Computed values

Calculations on Cu2PS4 (space group I-4) with r²SCAN yield an average volume per atom of 18.5 Å³ per atom.
Calculations on YRhGa3Ge (space group I4mm) with r²SCAN yield an average volume per atom of 18.4 Å³ per atom.
With r²SCAN, we obtain for HgPt7Ca2P3 (space group #119) an average volume per atom of 17.2 Å³ per atom.
With HSE, we obtain for ZnHg2S3 (space group #36) an average volume per atom of 23.7 Å³ per atom.
With r2SCAN+rVV10, we obtain for TiLi4O4 (space group #63) an average volume per atom of 9.8 Å³ per atom.
With PBE0, we obtain for BaSr4O5 (space group C2/m) an average volume per atom of 17.9 Å³ per atom.
Calculations on Sn12Pd4La (space group #204) with r²SCAN yield an average volume per atom of 24.8 Å³ per atom.
With r2SCAN+rVV10, we obtain for AlHf3N (space group #63) an average volume per atom of 16.5 Å³ per atom.
Calculations on inverse perovskite AlSc3N with r²SCAN yield an average volume per atom of 17.1 Å³ per atom.
With r2SCAN+rVV10, we obtain for MgCu2SiSeS3 (space group #8) an average volume per atom of 19.1 Å³ per atom.
Calculations on ZnCd4Se5 (space group #160) with r2SCAN+rVV10 yield an average volume per atom of 27.2 Å³ per atom.
Calculations on SrGaSn (space group P63/mmc) with r²SCAN yield an average volume per atom of 28.4 Å³ per atom. In the lab, it shows a volume of 27.91 Å³/atom (diffraction).
With r²SCAN, we obtain for BeVS3 (space group Cmc21) an average volume per atom of 23.2 Å³ per atom.
With r²SCAN, we obtain for Sc3Sb2Se (space group #71) an average volume per atom of 23.8 Å³ per atom.
With r²SCAN, we obtain for AlPrGeH (space group #129) an average volume per atom of 17.5 Å³ per atom.
With r²SCAN, we obtain for LiTaNb2 (space group Cmmm) an average volume per atom of 18.2 Å³ per atom.
With r2SCAN+rVV10, we obtain for Sc7Ga2Te2 (space group C2/m) an average volume per atom of 22.5 Å³ per atom.
Calculations on VNbO5 (space group #62) with r2SCAN+rVV10 yield an average volume per atom of 16.4 Å³ per atom.
With r²SCAN, we obtain for CrTiAs2 (space group #164) an average volume per atom of 17.1 Å³ per atom.
With HSE06+D3, we obtain for chalcopyrite AlCuTe2 an average volume per atom of 26.3 Å³ per atom.
Calculations on MnP-type CrP (space group #62) with GGA-PBEsol yield an average volume per atom of 11.7 Å³ per atom. As measured, it has a volume of 12.47 Å³/atom (diffraction).
Calculations on Bi3TeO9B (space group #173) with r²SCAN yield an average volume per atom of 14.1 Å³ per atom. In experiments on it, the volume is 13.97 Å³/atom (293 K, diffraction).
Calculations on AuKO2 (space group #47) with r²SCAN yield an average volume per atom of 15.9 Å³ per atom. Measurements on AuKO2 (Pmmm) find a volume of 15.75 Å³/atom (diffraction).
With HSE, we obtain for NaZn2InTe4 (space group I-4) an average volume per atom of 33.1 Å³ per atom.